Calculated properties

Al2 Pd5 Y1 (I4/mmm, no. 139) by DFT (r2SCAN) => enthalpy of formation -0.96 eV per atom
Y2AlO4Cl (Pbcm) by r²SCAN+rVV10 => enthalpy of formation -3.58 eV per atom
C3 Nb2 Y1 (P-3m1, no. 164) by DFT (r2SCAN) => enthalpy of formation -0.59 eV per atom
As9 Bi7 O24 (P1, no. 1) by hybrid DFT (HSE06) => theoretical band-gap energy 3.83 eV
Sc2Ge3Br (Cmcm) by r²SCAN+rVV10 => shear modulus G 42 GPa, modulus of elasticity 98 GPa
Li6 N6 Pu1 Zr2 (P-31m, no. 162) by DFT (r2SCAN) => enthalpy of formation -1.22 eV per atom
Al1 H1 O2 (Cm, no. 8) by DFT (r2SCAN) => shear modulus G 65 GPa, modulus of elasticity 160 GPa [measured: Al1 H1 O2 (Pmn21): shear modulus = 145.2 GPa (single crystal, Brillouin scattering)]
Al3 Bi2 C5 Cd1 Zr4 (P-6m2, no. 187) by DFT (r2SCAN) => net spin moment 0.00 μB per atom
K3 Sb6 Te4 Ti8 (R-3m, no. 166) by r²SCAN+rVV10 => volume per atom 26.5 Å3/atom
Ni9 Pt7 (R-3m, no. 166), (0001) slab by DFT (r2SCAN) (remark: on the Ni3Pt side of (0001), O next to Ni, H to Pt) => ΔE‡_diss(H2O*, r²SCAN) 0.39 eV, r2SCAN transition-state energy for H2O dissociation -0.18 eV, r2SCAN dissociative adsorption energy of H2O (adjacent fragments) -1.54 eV
Al2 O7 Si2 (C2/c, no. 15), hydrogen interstitial (H_{i}) by DFT (r2SCAN) => binding energy of a single interstitial H atom -2.70 eV, volume change on inserting one H atom 4.9 Å³, net cell magnetic moment change ΔM for one added H atom 1 Bohr magnetons
Cd1 H2 O4 Pt1 (P21/c, no. 14) by r²SCAN+rVV10 => enthalpy of formation -1.01 eV per atom
Ag1 Bi1 K2 (Cmcm, no. 63), (110) slab by r²SCAN+rVV10 => surface energy σ 0.39 J/m2
Bi2 Mg1 Te4 (C2/m, no. 12) by r²SCAN+rVV10 => bulk modulus 29 GPa
La1 O3 Si1 (P21/c, no. 14), (100) slab by DFT (r2SCAN) => ionisation energy 4.09 eV
I10 Ir1 Tb6 (P-1, no. 2) by r²SCAN+rVV10 => DOS effective mass of electrons m_de 2.79 m_0, m*_DOS,h 2.15 m_0, minimum energy separation to the next conduction band for states near the CBM 0.72 eV, lightest principal electron mass 1.81 m_0, maximum directional electron effective mass 8.62 m_0, energy separation between the CBM and the opposite-spin conduction band edge 0.73 eV